First-principles data

Mg2PbHgTe4 (#156) by LDA -> computed bandgap 0.68 eV
V3GaC2 (P63/mmc) by r2SCAN -> resistivity ρ at 300 K 28.6 uOhm cm
cadmium cyanamide (#122) by HISS -> computed direct gap Eg,dir 4.837 eV
ScCuIn (#194) by r2SCAN -> bulk modulus K 88 GPa
Ba2ScNaO4 (P4/mmm) by r2SCAN+D3(BJ)-ATM -> volume 18.5 A^3/atom
graphite (carbon) (#194), +3.6% [11-20]/[0001] shear strain by r2SCAN+rVV10 (remark: doubtful: the differences between the cells may be largely numerical noise or rounding; without LO-TO splitting) -> ω_max(Γ) 1610 1/cm; vs experimental value: unstrained C (hexagonal graphite, P63/mmc): highest zone-centre phonon 1588 cm⁻¹ (infrared spectroscopy)
ordered CeCoSi1.5Ge1.5 (#5) by SevenNet-l3i5 (machine-learned potential) -> ΔHf -0.65 eV per atom
ordered Mg0.25Hg0.375Zn0.375S (#156) by HSE06 -> computed direct gap Eg,dir 1.440 eV, hole effective mass (harmonic mean over directions) 0.504 mₑ
rhombohedral perovskite LaCuO3 by PBEsol (remark: without LO-TO splitting) -> ω_max(Γ) 591 1/cm
ordered Ta0.8Nb0.2N (#187) by OFR2 -> volume 10.8 A^3/atom
NaAlP2Se3S3 (#1) by LDA -> volume 21.4 A^3/atom
Be4IrIn (#216), with the lattice vectors of Be4IrAl by r2SCAN -> computed bandgap 0.32 eV
NbW2CN2 (#8) by r2SCAN+D3(BJ)-ATM -> ΔHf -0.66 eV per atom
PbBe7S5Se3 (#156) by r2SCAN (remark: doubtful: differences from other cells or methods may come from unequal k-meshes, smearings or other settings) -> lowest Γ-point phonon frequency excluding acoustic modes (imaginary reported as negative) -39.12 1/cm
Zr2MoAu (#123) by mBEEF -> average DOS within approximately ±0.2 eV of the Fermi level 0.744 states/eV per atom, average Fermi velocity 4.143 10⁵ m/s
BaTeSe2 (#99), +2% biaxial strain parallel to (001) by PBEsol -> volume 31.3 A^3/atom
RuPt2AgAl2 (#115) by r2SCAN -> average DOS within approximately ±0.2 eV of the Fermi level 0.627 states/eV per atom, direction-averaged ωp 3.157 eV, basal-plane Drude plasma energy ħω_p 3.546 eV, Drude ħω_p (c-axis component) 2.179 eV, product of resistivity and electron mean free path, averaged over directions 18.99 10⁻¹⁶ Ω m², basal-plane resistivity scaling figure of merit (ρ0λ) 15.11 10⁻¹⁶ Ω m²
Ti3RuCN (#44) by PBEsol -> bulk modulus K 187 GPa
GeSi2 (P2/m) by r2SCAN -> volume 20.9 A^3/atom
Mg5ZnS2Se2Te2 (P1) by HSE06 -> computed bandgap 2.60 eV
MoSi2-type Au2Al (#139), -0.5% biaxial strain parallel to (001) by LDA -> lowest Γ-point phonon frequency excluding acoustic modes (imaginary reported as negative) 103.1 1/cm
MgCuInSn (P3m1) by r2SCAN -> average DOS within approximately ±0.2 eV of the Fermi level 0.247 states/eV per atom, direction-averaged ωp 5.480 eV, basal-plane Drude plasma energy ħω_p 5.558 eV, Drude ħω_p (c-axis component) 5.321 eV, product of resistivity and electron mean free path, averaged over directions 16.83 10⁻¹⁶ Ω m², basal-plane resistivity scaling figure of merit (ρ0λ) 16.37 10⁻¹⁶ Ω m²
RbLi2BiBr3Cl3 (P1), +1% biaxial strain in the (100) plane, other dimensions held by HISS -> computed direct gap Eg,dir 4.855 eV
ordered Hg0.4Zn0.6S (#160), +2% strain along the [11-20] axis, no transverse cell relaxation by HSE06 -> computed direct gap Eg,dir 1.517 eV, strain-induced change in total energy 2.655 meV/atom, uniaxial stress (tension positive) 1.882 GPa
Sr2MgN6C6O6 (R-3) by r2SCAN -> ΔHf -1.34 eV per atom
CaNiRuGe2 (#119) by r2SCAN -> c-axis resistivity–mean free path product 14.79 10⁻¹⁶ Ω m²
NbMo (Cmm2) by PBEsol -> resistivity ρ at 300 K 6.4 uOhm cm
SrPtCuZn (R3m) by PBEsol -> volume 20.9 A^3/atom
V2W (I4/mmm) by PET-OMat-S (machine-learned potential) -> lowest Γ-point phonon frequency excluding acoustic modes (imaginary reported as negative) 193.6 1/cm
Cu3Ga (#139) by HSE12 -> average DOS within approximately ±0.2 eV of the Fermi level 0.217 states/eV per atom, average Fermi velocity 14.91 10⁵ m/s
ordered NaIn2I0.5Cl2.5 (#12) by PBEsol -> ΔHf -1.06 eV per atom
Cu3Si2 (#166), +2.25% [0001]/[1-100] shear strain by r2SCAN (remark: without LO-TO splitting) -> ω_max(Γ) 343 1/cm